First-principles data

compound; space group; system; functional; result; measured
orthorhombic TlI; -; -; an optimally tuned hybrid with spin-orbit coupling; calculated bandgap 2.6 eV; band gap 2.79 eV
K2Y2H5; R-3m; -; DFT-PBE; magnetization M 0.0 μB per atom; -
AgHgSBr; Pmma; -; r2SCAN+rVV10; formation energy from the elements -0.3 eV atom⁻¹; -
Cs2GeF6; Fm-3m; -; DFT-HSE06; calculated bandgap 8.7 eV; -
SmNi4Ge; Cmmm; -; DFT-PBE; compression modulus 142 GPa; -
Nd2CoMnO6; P21/m; -; r2SCAN+U; "current spin polarization along the optimal direction 0.0 %; largest altermagnetic band splitting 0.00 eV; average altermagnetic (AM) splitting of opposite-spin bands 0.000 eV; energy of the lowest non-altermagnetic order relative to the lowest altermagnetic order -7.7 meV per magnetic atom"; -
LaU2Sb3S3; P4/nmm; -; DFT-r2SCAN; "density ρ 7.83 g/cm^3; E_hull (compound itself excluded from the hull) 3 meV/atom; atomization energy per atom 4.96 eV atom⁻¹; N(E_F) 0.39 per eV per atom"; -
LuTiSiH; P4/nmm; -; DFT-r2SCAN; magnetization M 0.2 μB per atom; -
Ba3AlAs3; Cmce; -; r2SCAN+rVV10; volume per atom 32 Å³ per atom; volume 32.33 Å³/atom (200 K, diffraction)
bcc Sb; -; -; DFT-PBE; formation energy from the elements 0.2 eV atom⁻¹; Sb (amorphous, IV explosive): formation enthalpy 2.54 kcal/mol (298 K)
IrAl2; I4/mmm; -; DFT-r2SCAN; volume per atom 14 Å³ per atom; -
chalcopyrite LiGaTe2; -; -; DFT-PBE; "density ρ 4.48 g/cm^3; E_hull (compound itself excluded from the hull) -29 meV/atom; atomization energy per atom 2.90 eV atom⁻¹"; -
K5Cu4O7(O2); P1; -; DFT-r2SCAN; volume per atom 17 Å³ per atom; -
La6Ru3I2; P-3m1; -; r2SCAN+rVV10; magnetization M 0.0 μB per atom; -
Al3VO6; R3; -; r2SCAN+U; "density ρ 4.24 g/cm^3; E_hull (compound itself excluded from the hull) 30 meV/atom"; -
Ba2AgWO6; C2/m; -; DFT-r2SCAN; "density ρ 7.47 g/cm^3; atomization energy per atom 5.55 eV atom⁻¹"; -
MgHf4S5; P6_3/mmc; -; DFT-r2SCAN; magnetization M 0.0 μB per atom; -
Sr3UO6; P2_1/c; -; r2SCANh; formation energy from the elements -3.4 eV atom⁻¹; Sr3UO6 (P21): formation enthalpy -3255.4 kJ/mol (298 K, from dissolution in 5.075 M HCl, solution calorimetry)
NbFeBe4; Cmmm; no spin; DFT-r2SCAN; "density ρ 5.18 g/cm^3; atomization energy per atom 4.46 eV atom⁻¹; N(E_F) 0.52 per eV per atom"; -
K2TaO3F; I4mm; -; r2SCAN+rVV10; magnetization M 0.0 μB per atom; -
NaAlB2O5; P21; -; DFT-r2SCAN; compression modulus 36 GPa; -
half-Heusler LiCdSb; -; -; r2SCAN+rVV10; "density ρ 5.45 g/cm^3; E_hull (compound itself excluded from the hull) -52 meV/atom; atomization energy per atom 2.37 eV atom⁻¹"; -
La2Cr2O3Se2; I4/mmm; -; DFT-r2SCAN; "largest altermagnetic band splitting 0.49 eV; average altermagnetic (AM) splitting of opposite-spin bands 0.106 eV; energy of the lowest non-altermagnetic order relative to the lowest altermagnetic order 0.0 meV per magnetic atom"; -
Fe3VO6; R-3; transition: Curie; r2SCAN+U fit to orders; "θ_CW (fit to energies of magnetic configurations) -845 K; magnon bandwidth W from a fit to the energies of magnetic configurations 219 meV; spin-wave stiffness D from energy mapping 1131 meV Å²"; -
hilgardite-1A (Ca2B5O9Cl·H2O); -; -; DFT-HSE06; calculated bandgap 6.9 eV; -
LaCl3; Pnma; -; DFT-HSE06; calculated bandgap 5.5 eV; LaCl3 (P63/m): band gap 7.0 eV
MgTi2B2O2; R-3m; -; DFT-PBE; "shear modulus 156 GPa; Young's modulus 374 GPa"; -
Zn3MnO4; R3m; -; r2SCAN+U+rVV10; magnetization M 0.0 μB per atom; -
CaPb3; Pm-3m; -; DFT-r2SCAN; "density ρ 9.25 g/cm^3; E_hull (compound itself excluded from the hull) -72 meV/atom; N(E_F) 0.24 per eV per atom"; -
Mn3Co4Ge; Im-3m; -; DFT-r2SCAN; "density ρ 8.53 g/cm^3; atomization energy per atom 4.24 eV atom⁻¹; N(E_F) 0.46 per eV per atom"; -
Cs2Ta(O2)F5; P1; -; DFT-r2SCAN; volume per atom 19 Å³ per atom; -
CsTi2Te3; Cmcm; -; DFT-r2SCAN; volume per atom 38 Å³ per atom; -